Task: estimate the DFT-PBE result for Ca3ZnO4 in R-3m (remark: without LO-TO splitting).
Answer: highest Γ-point phonon frequency 525 cm-1

Task: estimate the MEAM (force field) result for Ni3Pd in P63/mmc (remark: without LO-TO splitting).
Answer: highest Γ-point phonon frequency 272 cm-1

Task: estimate the DFT (LDA) result for wurtzite HgSe in P63mc (remark: without LO-TO splitting).
Answer: highest Γ-point phonon frequency 183 cm-1
Experiment gives HgSe (F-43m) a highest zone-centre phonon of 133 cm⁻¹ (90 K, Raman scattering).

Task: estimate the DFT-PBEsol result for AuIn2 in Fm-3m (remark: without LO-TO splitting).
Answer: highest Γ-point phonon frequency 133 cm-1

Q: What does rigid-ion Morse (force field) give for trigonal barium strontium tin oxide (Ba2SrSn3O9) in P-3m1 (remark: without LO-TO splitting)?
A: The highest Γ-point phonon frequency is 808 cm-1.

Task: estimate the PET-MAD-S 1.6 (machine-learned potential) result for ZrSi5N8 in I-4 (remark: without LO-TO splitting).
Answer: highest Γ-point phonon frequency 991 cm-1

Task: estimate the DFT-PBE result for trigonal tin silicide (SnSi5) in P3m1 (+1% (0001) biaxial strain, out-of-plane dimension fixed) (remark: without LO-TO splitting).
Answer: highest Γ-point phonon frequency 472 cm-1

Q: What does PET-OMat-S+D3(BJ) (machine-learned potential) give for Ga2TeSe in P-6m2 (at 1 GPa) (remark: without LO-TO splitting)?
A: The highest Γ-point phonon frequency is 293 cm-1.

Task: estimate the MACE-MPA-0 (machine-learned potential) result for trigonal indium gallium phosphide (InGaP2) in P3m1 (remark: without LO-TO splitting).
Answer: highest Γ-point phonon frequency 338 cm-1
In experiments on InGaP2 (alloy, F-43m), the highest zone-centre phonon is 372 cm⁻¹ (infrared transmission).

Q: What does PET-OMat-S (machine-learned potential) give for Ba2LaSbO6 in R-3 (remark: without LO-TO splitting)?
A: The highest Γ-point phonon frequency is 679 cm-1.

Q: What does PET-OMat-S+D3(BJ) (machine-learned potential) give for rhombohedral cadmium chloride (CdCl2) in R-3m (+1.5% (0001) biaxial strain, out-of-plane dimension fixed) (remark: without LO-TO splitting)?
A: The highest Γ-point phonon frequency is 214 cm-1.

Task: estimate the MACE-MPA-0 (machine-learned potential) result for monoclinic Pd4GeSi3 in Pm (remark: without LO-TO splitting).
Answer: highest Γ-point phonon frequency 313 cm-1

Q: What does PET-MAD-S 1.6 (machine-learned potential) give for monoclinic indium gallium aluminum nitride (InGaAl6N8) in Pm (remark: without LO-TO splitting)?
A: The highest Γ-point phonon frequency is 833 cm-1.

Task: estimate the PET-OMat-S (machine-learned potential) result for chalcopyrite CdSiAs2 in I-42d (remark: without LO-TO splitting).
Answer: highest Γ-point phonon frequency 369 cm-1

Q: What does DFT-PBEsol give for tetragonal LaOCl in P4/nmm (with the lattice vectors of YOCl) (remark: without LO-TO splitting)?
A: The highest Γ-point phonon frequency is 520 cm-1.

Q: What does PET-OMAD-S (machine-learned potential) give for rhombohedral cesium bismuth fluoride (CsBiF6) in R-3 (remark: without LO-TO splitting)?
A: The highest Γ-point phonon frequency is 530 cm-1.

Q: What does PET-MAD-S 1.6 (machine-learned potential) give for trigonal indium aluminum phosphide (In5AlP6) in P3m1 (remark: without LO-TO splitting)?
A: The highest Γ-point phonon frequency is 435 cm-1.

Task: estimate the MACE-MPA-0+D3(BJ) (machine-learned potential) result for tetragonal zinc tin oxide (ZnSn3O4) in P4mm (remark: without LO-TO splitting).
Answer: highest Γ-point phonon frequency 529 cm-1

Task: estimate the DFT (LDA) result for orthorhombic Ge3Si5 in Amm2 (-0.8% [010] uniaxial strain) (remark: without LO-TO splitting).
Answer: highest Γ-point phonon frequency 483 cm-1

Q: What does GFN1-xTB (tight binding) give for CuPt-ordered Ga2PAs in R3m (+2% (0001) biaxial strain, out-of-plane dimension fixed) (remark: without LO-TO splitting)?
A: The highest Γ-point phonon frequency is 292 cm-1.

Task: estimate the DFT (r2SCAN) result for orthorhombic intermetallic WMo3 in Cmmm (remark: without LO-TO splitting).
Answer: highest Γ-point phonon frequency 262 cm-1

Task: estimate the PET-OMat-S (machine-learned potential) result for tetragonal Cs2SnClI5 in I4mm (at a pressure of 4 GPa) (remark: without LO-TO splitting).
Answer: highest Γ-point phonon frequency 253 cm-1

Q: What does rVV10 give for CdCl2-type NiCl2 in R-3m (remark: without LO-TO splitting)?
A: The highest Γ-point phonon frequency is 257 cm-1.

Task: estimate the rigid-ion Morse (force field) result for cuprite Cu2O (+1.5% [111] uniaxial strain) (remark: without LO-TO splitting).
Answer: highest Γ-point phonon frequency 704 cm-1
As measured, unstrained Cu2O (cuprite, Pn-3m) has a highest zone-centre phonon of 605 cm⁻¹ (single crystal, infrared reflectance with Kramers-Kronig transformation).